Simulation summary

MACE-MPA-0 (machine-learned potential) gives CdIn2SnO6 (space group P-6m2) a compression modulus of 93 GPa.
optB88-vdW gives C54 titanium disilicide (-1.5% uniaxial strain along [100]) a volume per atom of 14.3 Å3/atom. Experiment gives unstrained TiSi2 (Fddd) a volume of 14.14 Å³/atom (diffraction).
DFT-PBE predicts that lanthanum aluminium oxide (space group #156) (on the lattice of LaScO3) has a calculated electronic band gap of 1.81 eV. Measurements on unstrained LaAlO3 (R-3c) find a band gap of 5.6 eV (single crystal, optical measurement).
DFT-PBE predicts that BaPbTi2O6 (space group #38) (remark: doubtful: it includes the strain energy of another functional's geometry) has an enthalpy of formation of -2.66 eV/atom.